Simulation summary

GGA-PBEsol predicts that orthorhombic SnZn3O4 (Imm2, no. 44) has an E_f of -1.24 eV/atom.
LDA predicts that hexagonal Co2PdNiP2 (P-62m, no. 189) has an electronic density of states near the Fermi level (within about 0.4 eV) of 0.579 states/eV per atom.
PET-OMat-S (machine-learned potential) predicts that monoclinic CoNiGeSi (P2_1, no. 4) (+2.4% uniaxial strain along [100]) has a mean atomic volume of 12.0 Å^3/atom.
r²SCAN gives a sheet of Sb2Te3 (-1% biaxial strain in its plane) a VBM depth below vacuum of 4.83 eV.
r²SCAN gives tetragonal W6RhPt (P4/mmm, no. 123) (-2% biaxial strain in the (001) plane) a unit cell dimension a of 3.881 angstrom, a length of lattice vector c of 8.160 angstrom, a ρ of 18.93 g/cc, an average nearest-neighbor distance ⟨dNN⟩ of 2.744 angstrom, a shortest W–neighbor distance in the first coordination shell of 2.744 angstrom and a maximum distance from W to its first-shell neighbors of 2.819 angstrom.
GGA-PBEsol predicts that FeB (Pnma) (spins alternating (010) planes) has an electronic density of states near the Fermi level (within about 0.2 eV) of 0.907 states/eV per atom, a maximum atom-resolved spin moment of 0.971 Bohr magnetons and an energy difference E − E(FM start) of 59.11 meV per Fe atom. In experiments on FeB (Pnma), the ordered moment is 1.1 μB (for Fe, 4 K, magnetisation).
PET-OMat-S (machine-learned potential) gives cubic TiMoCo2 (Fm-3m, no. 225) a GH of 38.92 GPa, a Young's modulus (Voigt–Reuss–Hill average) of 108.6 GPa, an elastic modulus C11 of 191.7 GPa, an elastic modulus C12 of 164.9 GPa, an elastic modulus C44 of 76.54 GPa and a VRH Poisson's ratio of 0.396.
GGA-PBEsol predicts that monoclinic RuNiSi2 (P2_1, no. 4) (-3.6% biaxial strain in the (001) plane) has a mean atomic volume of 11.5 Å^3/atom.
rev-vdW-DF2 predicts that monoclinic WTiMo2S8 (Pm, no. 6) has an electronic density of states near the Fermi level (within about 0.4 eV) of 0.419 states/eV per atom.
PET-MAD-S 1.6+D3(BJ) (machine-learned potential) gives monoclinic Mg3Zn5O8 (Cm, no. 8) (-0.75% biaxial strain in the (100) plane) a strain energy of 0.850 meV/atom and an average of the two in-plane principal stresses (tension taken as positive) of -1.585 GPa.
PET-OMat-S (machine-learned potential) gives orthorhombic Sb4S3Te3 (Immm, no. 71) a mean atomic volume of 28.5 Å^3/atom.
PBE0@PBE gives monoclinic InGaAlAs3 (Cm, no. 8) a calculated minimum vertical band gap of 1.929 eV.
GLLB-SC gives a sheet of PbO (+1.5% biaxial strain in its plane) a calculated electronic band gap of 5.00 eV.
GGA-PBE gives BeCo2O3 (Imm2) (-3% biaxial strain in the (001) plane, other dimensions held) a calculated minimum vertical band gap of 0.205 eV.
PW91 predicts that cubic SrTiO3 (Pm-3m, no. 221) (-1% uniaxial strain along [110]) has an effective mass of electrons of 0.57 m_0. In experiments on SrTiO3 (Pm-3m), the electron mass is 1.5 mₑ (a cyclotron mass, at a low temperature, by quantum oscillations, on electron-doped single crystals).
LDA predicts that orthorhombic CaHf2O5 (Cmcm, no. 63) (-1.5% biaxial strain in the (001) plane) has a strain energy of 6.664 meV/atom and an average of the two in-plane principal stresses (tension taken as positive) of -4.923 GPa.
GGA-PBE gives orthorhombic BaAg2SnSe4 (I222, no. 23) (-3% uniaxial strain along [001]) a strain energy of 2.368 meV/atom and a uniaxial tensile stress (negative in compression) of -0.853 GPa.
PET-OMAD-S (machine-learned potential) gives monoclinic Ta3NbO10 (Pm, no. 6) (-1.2% biaxial strain in the (001) plane) a strain energy of 3.636 meV/atom and an average of the two in-plane principal stresses (tension taken as positive) of -2.968 GPa.
GGA-PBEsol predicts that EuPdCdCu (F-43m) has a unit cell dimension a of 6.741 angstrom, a ρ of 9.418 g/cc and an average nearest-neighbor distance ⟨dNN⟩ of 2.919 angstrom.
GGA-PBE gives a two-dimensional crystal of GeGa2Te4 (on the lattice of GeSb2Te4) a calculated electronic band gap of 0.00 eV.
PBE0 predicts that tetragonal BaAuTeF (P4/nmm, no. 129) has a calculated electronic band gap of 2.18 eV.
CHGNet 0.3.0 (machine-learned potential) gives cubic VFe (Pm-3m, no. 221) a bulk modulus B of 220 GPa. Measurements on it find a bulk modulus of 176 GPa (ultrasonic pulse-echo).
MACE-MPA-0 (machine-learned potential) gives rhombohedral Ge7S3Se4 (R3m, no. 160) (R3m order with 29% unlike pairs) a minimum optical phonon frequency ω_min at the Γ point (imaginary modes negative) of 28.97 cm^-1.
GGA-PBEsol predicts that rhombohedral MgZn2O3 (R3, no. 146) has an effective mass of electrons of 0.22 m_0.
WC predicts that cubic Ba (Im-3m, no. 229) has an electronic density of states near the Fermi level (within about 0.2 eV) of 1.284 states/eV per atom.
HSE gives Ge (P43212) a calculated electronic band gap of 1.02 eV.
TPSS gives trigonal MgGeN2 (P3m1, no. 156) (-1.5% uniaxial strain along [0001]) a strain energy of 3.225 meV/atom and a uniaxial tensile stress (negative in compression) of -3.707 GPa.
HSE gives orthorhombic HfTi3O8 (Cmmm, no. 65) a calculated minimum vertical band gap of 3.675 eV.
r2SCAN+rVV10 gives hexagonal GaBAs2 (P-6m2, no. 187) a ρ of 4.201 g/cc, an average nearest-neighbor distance ⟨dNN⟩ of 2.168 angstrom, a unit cell dimension a of 3.756 angstrom, a length of lattice vector c of 7.456 angstrom and an average distance from the As site to its 3 nearest neighbors of 2.168 angstrom.
r²SCAN gives a two-dimensional crystal of NiSBr (on the lattice of CrSBr) a calculated electronic band gap of 0.00 eV.
SevenNet-l3i5 (machine-learned potential) gives LaScY2O6 (P3m1) a minimum optical phonon frequency ω_min at the Γ point (imaginary modes negative) of 67.56 cm^-1.
GGA-PBE predicts that Al2InGaSe6 (R3) has an E_f of -0.59 eV/atom.